Simulation summary

Within PET-OMat-S (machine-learned potential), SrCu4P3 (space group P4/mmm) is found to have a bulk modulus of 95 GPa.
potassium bifluoride (space group No. 12) (fixed TlHF2 cell) was studied in SevenNet-0 (machine-learned potential), where its bulk modulus equals 10 GPa. In experiments on unstrained KHF2 (I4/mcm), the bulk modulus is 25.1 GPa (powder).
C6HgN6Ni (space group No. 225) was studied in HSE, where its bulk modulus equals 47 GPa.
Within PET-OMat-S (machine-learned potential), F2MoOTl (space group No. 74) (C2/m configuration) (remark: doubtful: it relaxed to a cell whose proportions differ from the given one's by over 8%) is found to have a bulk modulus of 88 GPa.
CsHgKPb (space group No. 40) was studied in PET-OMat-S (machine-learned potential), where its bulk modulus equals 10 GPa.
Within rev-vdW-DF2, Br4KSb (space group No. 12) is found to have a bulk modulus of 13 GPa.
Within r²SCAN+D3(BJ), AtNTi (space group No. 59) is found to have a bulk modulus of 48 GPa.
Within BLYP, Ba2IrNbO6 (space group No. 225) is found to have a bulk modulus of 150 GPa.
Within MACE-MPA-0 (machine-learned potential), Ta4W3Ru (space group Fmmm) is found to have a bulk modulus of 284 GPa.
Within GGA-PBEsol, CoPt3 (space group No. 139) is found to have a bulk modulus of 267 GPa.
ordered MgPbP1.5As0.5 (space group No. 5) (fixed Mg2Sn2P3As cell) was studied in GGA-PBEsol, where its bulk modulus equals 63 GPa.
Within HSE, Al3Cr (space group No. 139) is found to have a bulk modulus of 90 GPa.
Within LDA, InAl4P2As3 (space group I-4m2) is found to have a bulk modulus of 77 GPa.
Within PET-OMat-S (machine-learned potential), Ag3La3Sb4 (space group No. 220) is found to have a bulk modulus of 64 GPa.
BaSbTe2F (space group P4/mmm) was studied in r²SCAN, where its bulk modulus equals 48 GPa.
Cd4HgS6Zn (space group No. 156) was studied in Stillinger-Weber (force field), where its bulk modulus equals 69 GPa.